According to PBEsol, BaSi2 (#141) (remark: doubtful) has a direction-averaged Drude plasma frequency of 2.948 eV, a basal-plane Drude plasma energy ħω_p of 3.150 eV and a ħω_p,c of 2.494 eV.

At the MACE-MPA-0 (machine-learned potential) level, TlCaO6Cl (#149) shows an enthalpy of formation of -0.56 eV per atom.

As measured, FeB (Cmcm) has a = 2.951, b = 7.564, c = 2.953 Å (powder, X-ray diffraction, on the paper's own axes). As measured, unstrained FeB (Pnma) has a density of 6.75 g/cm³. According to r²SCAN, FeB (#63) (+1.2% biaxial strain in the (001) plane) has a lattice constant a of 2.941 Å, a cell length b of 7.685 Å, a unit-cell edge length c of 2.901 Å, a volumetric mass density of 6.752 g/cc, a ⟨d_NN⟩ of 1.963 Å and a minimum distance from Fe to its nearest neighbors of 2.154 Å.

At the r²SCAN level, CuNiPdSi (#119) (on the lattice of PdNiCuGa) shows an orientationally averaged ρλ figure of merit of 7.989 10⁻¹⁶ Ω m², an in-plane ρ_0 × λ (⊥ c) of 9.281 10⁻¹⁶ Ω m² and a ρ_0λ along c of 6.248 10⁻¹⁶ Ω m².

At the PBEsol level, Al5NAs4 (Imm2) shows a volume per atom of 19.7 A^3/atom.

At the LDA level, Na2SiTeO6 (#146) (remark: doubtful: it includes the strain energy of another functional's geometry) shows an enthalpy of formation of -2.18 eV per atom.

According to SevenNet-l3i5 (machine-learned potential), W2VZr (#123) (on the lattice of NbVW2) has a frequency of the lowest Γ-point optical mode (negative values denote imaginary frequencies) of 109.6 cm⁻¹.

At the TASK level, In2Al5As6Bi (R3m) shows a calculated band gap of 0.00 eV.

Experimentally, LaSeF (P4/nmm) has a band gap of 2.2 eV. At the B3PW91 level, PbFCl-type LaSeF shows a calculated lowest direct bandgap of 2.423 eV.

According to OFR2, AlGa2PSb2 (#119) has a volume per atom of 20.7 A^3/atom.

At the optPBE-vdW level, TaIrSi2 (Pmc21) shows an enthalpy of formation of -0.20 eV per atom.

According to MACE-MPA-0 (machine-learned potential), ordered Al2Si0.5Ge1.5O7 (#166) has a Hill-averaged shear modulus G_H of 65.17 GPa, a VRH Young's modulus of 178.2 GPa, an elastic constant C11 of 312.3 GPa, an elastic constant C12 of 129.9 GPa, an elastic constant C13 of 185.4 GPa and an elastic constant C33 of 437.2 GPa.

According to HSE06, In2Pb2O5 (#123) has a volume per atom of 15.5 A^3/atom.

According to HSE06, In3ZrHf2 (#65) has a frequency of the lowest Γ-point optical mode (negative values denote imaginary frequencies) of 107.8 cm⁻¹.

According to GW (G₀W₀@PBEsol), ordered ZnS0.6Se0.4 (#160) has a calculated band gap of 2.55 eV.

At the PBEsol level, MoHfTa2P4 (#156) shows a B_0 of 199 GPa.

According to r²SCAN, BaPtInSn2 (Imm2) has a frequency of the lowest Γ-point optical mode (negative values denote imaginary frequencies) of 49.07 cm⁻¹.

According to LDA, MgBa5 (#123) has a DOS within ~0.2 eV of E_F of 1.656 states/eV per atom.

According to PBEsol, Al5TaTi2 (#47) has an enthalpy of formation of -0.38 eV per atom.

According to PET-OMat-S+D3(BJ) (machine-learned potential), ordered ScSBr0.5I0.5 (#25) has a volume per atom of 26.5 A^3/atom.

According to r²SCAN, InTlCs2Cl4 (#10) (remark: doubtful) has an orientationally averaged effective hole mass (harmonic average) of 1.663 mₑ.

According to PET-MAD-S 1.6 (machine-learned potential), Al4P3Bi (#160) has a B_0 of 69 GPa.

According to GW (G₀W₀@r2SCAN), Cu2InBTeSe3 (P1) has a calculated band gap of 1.17 eV.

According to r²SCAN, In2Sc4N (#139) has an enthalpy of formation of -0.95 eV per atom.

According to PET-OMAD-S (machine-learned potential), ordered K0.5Rb0.5NaCdTe2 (#21) has a θ_D from elastic constants of 124.2 K.

At the LDA level, HgAg2GeTe4 (#121) shows an enthalpy of formation of -0.04 eV per atom.

According to HSE06, BaZnSi3 (I4mm) has a DOS within ~0.2 eV of E_F of 0.274 states/eV per atom.

According to r2SCAN+SOC, ordered PbSe0.5S0.25Te0.25 (#8) (+2% uniaxial strain along [001]) has a calculated lowest direct bandgap of 0.394 eV.

According to r²SCAN, ordered PdNiGe0.5Si0.5 (#99) has a volumetric mass density of 9.151 g/cc, a ⟨d_NN⟩ of 2.342 Å, a lattice constant a of 3.568 Å, a unit-cell edge length c of 6.142 Å and a ⟨d_NN⟩ (Pd site, 13-fold coordination) of 2.807 Å.

At the PBEsol level, ordered Cd0.25Zn0.75Se0.75Te0.25 (#8) (+3% uniaxial strain along [001], other dimensions held) (remark: without LO-TO splitting) shows a maximum zone-center phonon frequency (no LO-TO splitting) of 195 cm⁻¹.

At the HSE06 level, Al4N2PAs (#121) shows a DOS within ~0.4 eV of E_F of 0.110 states/eV per atom.

At the MACE-MPA-0 (machine-learned potential) level, Au2InSb (#6) (+1.5% uniaxial strain along [010]) (remark: without LO-TO splitting) shows a maximum zone-center phonon frequency (no LO-TO splitting) of 124 cm⁻¹.